First-principles data

PET-OMat-S (machine-learned potential) run on As4Bi4GaIn7 (space group Pm) finished: cell volume per atom = 33.9 Å^3/atom
PBEsol run on AgPd2Sr2 (space group C2/c) finished: polycrystalline shear wave velocity = 1.802 km s⁻¹, Debye temperature from elastic constants = 209.8 K
r2SCAN run on Ag6HfMg3Ti2 (space group Cmmm), at the lattice parameters of Mg3HfTi2Pd6 finished: average DOS within approximately ±0.4 eV of the Fermi level = 0.561 states/eV per atom, spin polarization near the Fermi level = 13.12 %, maximum atom-resolved spin moment = 0.996 μB
HSE06 run on Mg2S5TeZn4 (space group P3) finished: calculated minimum direct band gap = 3.378 eV
PBEsol run on WMo4Si3 (space group I4/mcm) finished: average DOS within approximately ±0.4 eV of the Fermi level = 0.660 states/eV per atom
r2SCAN+D3(BJ) run on selenium(IV) oxide (space group P2_12_12_1), under an applied pressure of 2 GPa (remark: doubtful) finished: electron effective mass = 0.78 m_e
TPSSh run on tellurium(VI) oxide (space group R-3c), +4.5% shear, axes [1-100] and [11-20] finished: calculated E_gap = 2.43 eV; vs observed: unstrained TeO3 (R-3c): optical gap 3.1 eV (at an unstated temperature, by diffuse reflectance)
PET-OMAD-S (machine-learned potential) run on CsKNa2P4Zn4 (space group I4mm) finished: Hill shear modulus = 14.85 GPa, Hill-averaged Young's modulus = 37.35 GPa, c11 = 66.36 GPa, c12 = 25.38 GPa, c13 = 10.86 GPa, c33 = 29.01 GPa
PBEsol run on Ge4LaRh6 (space group P-6m2) finished: E_form = -0.78 eV/atom
PBEsol run on La2LiO6Ru (space group P2_1/c), (001) in-plane biaxial strain of +1.2% finished: net spin moment = 0.30 μB per atom
PBEsol run on I4Li2Sn (space group P1), P1-ordered, unlike-pair fraction 38% finished: theoretical density = 4.661 g/cm^3, nearest-neighbor distance averaged over all atoms = 2.918 Å, lattice parameter a = 8.227 Å, b-axis lattice constant = 8.354 Å, unit-cell edge length c = 8.618 Å
r2SCAN+D3(BJ) run on Cd5SeTe4 (space group I-4), +6.75% shear, axes [110] and [001] finished: harmonic mean of the directional hole effective masses = 0.232 m_e